With r²SCAN, we obtain for the Au_Pt (q = 0) defect (next to 1 Au and 11 Pt) in Pt-Au compound Pt₈Au in I4/mmm, tetragonal (27-atom supercell, Pt-rich conditions) a formation energy of -0.10 eV.
Calculations on BiSbOS₂ in Cm, monoclinic with WC yield a formation enthalpy of -0.71 eV per atom.
Calculations on the (001) surface of TiVSi4 in C2/m (21.2 Å film) with r2SCAN+rVV10 yield a DOS within ~0.2 eV of E_F of 0.386 states/eV per atom.
With HSE, we obtain for the C_Zn defect in zinc blende ZnSe in F-43m, cubic (substitution level 1/16) a calculated max. energy gap near E_F of 1.906 eV and a calculated gap between the highest occupied and lowest unoccupied levels of 1.906 eV. In experiments on undoped ZnSe (F-43m), the band gap is 2.7 eV (bulk).
Calculations on In₈Ga₈Te₁₅I in Imm2, orthorhombic with HSE yield a calculated gap between the highest occupied and lowest unoccupied levels of 0.000 eV.
Calculations on Na₂InGaSe₄ (sodium indium gallium selenide) in I-4, tetragonal with r²SCAN yield a formation enthalpy of -1.01 eV per atom.
With TM, we obtain for the Pb_Sc defect (next to 5 Bi and 1 Sb) in Sc₄SbBi₃ in P2/c, monoclinic (Pb doping level: 12.5%) a DOS within ~0.4 eV of E_F of 0.310 states/eV per atom.
Calculations on a MgCN₂(010) slab in Pnma, orthorhombic (8.1 Å thick film) with HISS yield a calculated lowest direct bandgap of 5.194 eV.
Calculations on the (11-20) surface of Co5Cu in P-6m2 (6.2 Å film) with GGA-PBEsol yield a WF of 4.60 eV.
With r2SCAN+SOC, we obtain for the Se_S defect (site 4 of 8) in Ta₂NbWS₈ (tantalum niobium tungsten sulfide) in P3m1, trigonal (substitution level 1/32) (remark: doubtful: the cells may differ in a second way, such as a distortion that only some of them made, so their differences needn't come from the stated change) a DOS within ~0.4 eV of E_F of 0.454 states/eV per atom.
With r²SCAN, we obtain for a neutral Sr interstitial in Cs2SrMnBr6 in P-3m1 (30-atom cell) a maximum displacement of a host atom from its unrelaxed position of 1.667 angstrom.
Calculations on Ti₂Nb₂CN₃ in C2/m, monoclinic with GGA-PBEsol yield a DOS within ~0.4 eV of E_F of 0.365 states/eV per atom.
With HSE06+SOC, we obtain for the (0001) facet of AmCl₃ (americium chloride) in P6₃/m, hexagonal (4.1 Å thick film) a magnetic moment per atom of 1.35 μB per atom.
With r2SCAN+rVV10, we obtain for Cu₂ZnSnSe₃Te in Cm, monoclinic a DOS within ~0.4 eV of E_F of 0.126 states/eV per atom.
With r²SCAN, we obtain for the (11-20) surface of Pt2NiAg in R-3m (5.5 Å film) a magnetic moment per atom of 0.45 μB per atom.
With GGA-PBEsol, we obtain for the Zn_Nb defect in ilmenite LiNbO₃ (Zn doping level: 12.5%) a total spin magnetic moment of the cell of 3 Bohr magnetons and a highest spin moment of any atom of 0.508 Bohr magnetons.
Calculations on NaGeBiTe₃ in P3m1, trigonal with MACE-MPA-0 (machine-learned potential) yield a C44 of 16.77 GPa, a ν_H of 0.279, a v_L (polycrystal) of 2.932 km/s, a shear sound speed (polycrystalline) of 1.623 km/s and an elastic Debye temperature θ_D of 170.4 K.
Calculations on Ca₂GdYLi₄Pb₄ in C2/m, monoclinic with GGA-PBEsol yield an average nearest-neighbor distance around Y (CN = 14) of 3.311 angstrom and an average nearest-neighbor distance around Gd (CN = 14) of 3.315 angstrom.
Calculations on CdHgZn₂Sn₄Sb₈ in C2, monoclinic with DFT-LDA yield a DOS within ~0.4 eV of E_F of 0.199 states/eV per atom.
With TASK, we obtain for the (100) facet of AuGaSe₂ (gold gallium selenide) in Pna2₁, orthorhombic (10.1 Å thick film) an electron affinity χ of 4.26 eV.
Calculations on In substituting for Si in LaZnSi in P63/mmc (1 in 12) with HSE yield a DOS within ~0.4 eV of E_F of 0.500 states/eV per atom.
Calculations on the (111) surface of VPd3 in Pm-3m (11.1 Å film) with DFT-LDA yield a DOS within ~0.2 eV of E_F of 1.181 states/eV per atom, a spin polarisation of the electronic states near the Fermi level of 60.82 % and a highest spin moment of any atom of 1.705 Bohr magnetons.
Calculations on the Au_Ag defect in AgTaCl₆ (silver tantalum chloride) in R-3, rhombohedral (substitution level 1/4) with GGA-PBEsol yield a substitution energy E_sub of 1.25 eV.
Calculations on the (001) surface of Pd3Ag2Sn in P2/m (13.9 Å film) with rev-vdW-DF2 yield a DOS within ~0.2 eV of E_F of 0.376 states/eV per atom.
With r²SCAN, we obtain for the Vac_V (q = 0) defect in V-Mn-Al compound VMn₂Al₅ in I4/mmm, tetragonal (simulation box of 32 atoms) (remark: doubtful) a DOS within ~0.4 eV of E_F of 0.393 states/eV per atom, a spin polarisation of the electronic states near the Fermi level of -16.14 %, a total spin magnetic moment of the cell of 20.67 Bohr magnetons and a highest spin moment of any atom of 2.936 Bohr magnetons.
Calculations on the In_Sn defect in ZnAl₂SnN₄ (zinc aluminum tin nitride) in Pm, monoclinic (substitution level 1/4) with r²SCAN yield a calculated max. energy gap near E_F of 1.163 eV and a calculated gap between the highest occupied and lowest unoccupied levels of 0.000 eV.
Calculations on the (100) facet of Rh-Pd compound Rh₂Pd in I4/mmm, tetragonal (6.7 Å thick film) with BLYP yield a WF of 4.45 eV.
With GGA-PBEsol, we obtain for MgLa₂RhO₆ (magnesium lanthanum rhodium oxide) in P2₁/c, monoclinic a magnetic moment per atom of 0.10 μB per atom.
With r2SCAN+rVV10, we obtain for the Lu_Sr defect (7-fold site) in Sr-Hg-Pb compound Sr₄HgPb₂ in R-3m, rhombohedral (substitution level 1/16) (remark: doubtful: the moment doesn't fit the electron count, so bands are partly filled on this k-mesh) a total spin magnetic moment of the cell of 0.708 Bohr magnetons and a highest spin moment of any atom of 0.040 Bohr magnetons.
Calculations on Ni₇SiAl₈ in I4/mmm, tetragonal (two solute atoms near each other) with TM (remark: doubtful: it includes the strain energy of another functional's geometry) yield a pair binding energy (negative = bound) of 0.123 eV.
With GGA-PBEsol, we obtain for the (101) facet of V-W-Pd compound VWPd₄ in P4/mmm, tetragonal (10.6 Å thick film) a calculated electronic band gap of 0.00 eV.
With HSE, we obtain for YBiO₃ (yttrium bismuth oxide) in R-3, rhombohedral a calculated electronic band gap of 4.01 eV. When YBiO3 (defective fluorite-type cubic, Fm-3m) is measured, the smallest direct gap is 3.6 eV (film, spectroscopic ellipsometry and optical transmission).